crystal; space group; system; theory; remark; result; lab value
K3Sr2P; P-3m1; (0001) surface; r2SCAN meta-GGA; -; E_surf 0.1 J m-2; -
GaGeAs; Pmn21, No. 31; -; r2SCAN+rVV10; -; bulk elastic modulus 73 GPa; -
CaMg2Rh; Pnma, No. 62; -; r2SCAN meta-GGA; -; "rigidity modulus 25 GPa; Young's modulus (Y) 65 GPa"; -
LiSc3Se4; I4/mmm, No. 139; -; r2SCAN meta-GGA; -; total magnetic moment per atom 0.0 μ_B/atom; -
Cu9Cd3SnSb3S13; P1, No. 1; -; HSE06 hybrid DFT; -; total magnetic moment per atom 0.0 μ_B/atom; -
Hf3NbN4; Pm-3m, No. 221; -; r2SCAN meta-GGA; -; "density 12.50 g/cm3; E_hull (compound itself excluded from the hull) 81 meV atom⁻¹; cohesive energy 7.32 eV per atom; density of states at the Fermi level 0.36 per eV per atom"; -
Li2Cd3Cl8; C2/m, No. 12; -; r2SCAN meta-GGA; -; "rigidity modulus 10 GPa; Young's modulus (Y) 27 GPa"; -
InSbO4; I41md, No. 109; -; r2SCAN meta-GGA; -; V/N 12 A^3/atom; -
Cs2Ni2(SeO4)3; P213, No. 198; temperature: 300; Boltzmann equation in PET-OMat, on a structure that the potential relaxed and DFT didn't; without scattering by spins; "average lattice thermal conductivity at 300 K from the Boltzmann transport equation with a machine-learned potential 0.77 W/mK; largest principal value of the lattice thermal conductivity tensor at 300 K (machine learning interatomic potential, phonon BTE) 0.77 W/mK; lattice thermal conductivity along the least conductive direction at 300 K (BTE, machine-learned potential) 0.77 W/mK; anisotropy factor κ_lat(max)/κ_lat(min) at T = 300 K from the BTE with MLIP force constants 1.00; isotopically pure mean κL at 300 K (MLIP, BTE) 0.77 W/mK; phonon thermal conductivity along a at 300 K from the BTE with MLIP force constants 0.77 W/mK"; -
KTiTaO5; Pnma, No. 62; -; HSE06 hybrid DFT; -; computed energy gap 4.8 eV; -
ordered In0.5Al0.5TeI0.5Cl0.5; P3m1, No. 156; -; HSE06 hybrid DFT; -; computed energy gap 2.1 eV; -
corundum-type Mg4Ta2O9; -; -; r2SCAN meta-GGA; -; computed direct band gap 4.85 eV; -
Zr3Co3CuSnBi2; Imm2, No. 44; -; HSE06 hybrid DFT; -; computed energy gap 0.7 eV; -
Nb19Ge5; Pmmm; -; r2SCAN meta-GGA; -; "rigidity modulus 70 GPa; Young's modulus (Y) 186 GPa"; -
Mg3AsP; R-3; -; HSE06+D3; -; V/N 20 A^3/atom; -
K2Pd2Ge; R-3m, No. 166; -; r2SCAN meta-GGA; -; enthalpy of formation -0.3 eV per atom; -
wurtzite HgTe; P63mc, No. 186; -; r2SCAN+rVV10; -; total magnetic moment per atom 0.0 μ_B/atom; -
LaPdSi3; I4mm, No. 107; -; r2SCAN meta-GGA; -; total magnetic moment per atom 0.0 μ_B/atom; -
BaCu2O4; P4/mnc, No. 128; -; r2SCAN+U; -; bulk elastic modulus 63 GPa; -
BaPt2S3; P41212, No. 92; -; r2SCAN meta-GGA; -; "density 7.20 g/cm3; E_hull (compound itself excluded from the hull) 0 meV atom⁻¹; cohesive energy 4.88 eV per atom"; -
α-RuP4; P21/c; -; G₀W₀@r2SCAN, with spin-orbit coupling where it matters, at 300 K; -; DOS mass of holes mdh from G0W0 quasiparticle bands 2.35 m₀; -
V3GaB8; P-6m2, No. 187; -; DFT (PBEsol); -; V/N 8 A^3/atom; -
ordered Mg0.25Cd0.75SiP2; Cc, No. 9; gap: HSE06, wavelength: 589, thickness: 500; r2SCAN with independent particles and HSE06's gap, at 589 nm; -; "refractive index at 589 nm (for photon energies below the direct gap) 3.23; optical birefringence at λ = 589 nm (provided ħω is below the direct bandgap) 0.059"; -
Mo2C8O2NCl4; Amm2; -; r2SCAN+rVV10; -; enthalpy of formation -0.7 eV per atom; -
ordered AcZrTa0.5Nb0.5O6; P2, No. 3; -; PBE0; -; "high-frequency dielectric constant ε∞ 3.82; wavenumber of the lowest optical phonon at the Γ point 43 1/cm; max. Gamma-point phonon frequency (incl. LO/TO splitting) 769 1/cm"; -
CsMn3AuTe4; Ima2; -; r2SCAN+rVV10; -; "rigidity modulus 10 GPa; Young's modulus (Y) 26 GPa"; -
TlSbSe2; P21/c, No. 14; -; r2SCAN+rVV10; -; V/N 30 A^3/atom; TlSbSe2 (Cmmm): volume 28.21 Å³/atom (diffraction)
CsInSi7Te12; P1, No. 1; -; HSE06 hybrid DFT; -; computed energy gap 2.5 eV; -
CuPt3O6; Cmmm; -; r2SCAN+U; the magnetic order is undecided; total magnetic moment per atom 0.1 μ_B/atom; -
Sc3Hf4Ir4Pt3Sb7; R3m, No. 160; -; r2SCAN with the gap of HSE06, with independent particles; -; "k_film(365 nm) 2.40; n_film(365 nm) 4.15"; -
TiO(SeO3); P212121, No. 19; -; r2SCAN+rVV10; -; "wavenumber of the lowest optical phonon at the Γ point 76 1/cm; max. Gamma-point phonon frequency (incl. LO/TO splitting) 881 1/cm"; -
Hf4C3F2; P-3m1, No. 164; -; r2SCAN+D4, with independent particles; -; "k_film(248 nm) 1.36; n_film(248 nm) 2.35"; -